Formula, Symmetry, Theory, Mean atomic volume [Å3/atom], measured
monoclinic Fr2K3H5, "C2/m, monoclinic", r2SCAN+rVV10, 27, -
orthorhombic Sr4Ga3Ge, "Pmm2, orthorhombic", r2SCAN, 31, -
hexagonal Cs6ZnS4, "P63mc, hexagonal", r2SCAN+rVV10, 36, -
orthorhombic Ba2Sr2Fe4O11, "Cmmm, orthorhombic", r2SCAN+U, 13, -
orthorhombic Mn2Si2O7, "Cmcm, orthorhombic", r2SCAN+U, 12, -
rhombohedral BiAuTe2, "R-3m, rhombohedral", r2SCAN+rVV10, 38, -
Cs2RbSeF, P4/mmm, r2SCAN+rVV10, 34, -
cubic ScMgRhCu, "F-43m, cubic", r2SCAN, 16, -
Ti4InSb, C2/m, r2SCAN, 18, -
monoclinic Na2AuNpO6, "C2/m, monoclinic", r2SCAN, 14, -
orthorhombic LuFe6Ga6, "Immm, orthorhombic", r2SCAN, 14, -
monoclinic Cu2Zn6Al, "C2/m, monoclinic", r2SCAN, 14, -
orthorhombic YAuGe, "Imm2, orthorhombic", r2SCAN, 21, YAuGe (P63mc): volume = 20.52 Å³/atom (diffraction)
orthorhombic TiCuAu2, "Pmmn, orthorhombic", r2SCAN, 16, -
triclinic C12H17NO2S4, "P-1, triclinic", r2SCAN+rVV10, 10, -
monoclinic RbNaTl2Cl4, "P2/m, monoclinic", r2SCAN+rVV10, 30, -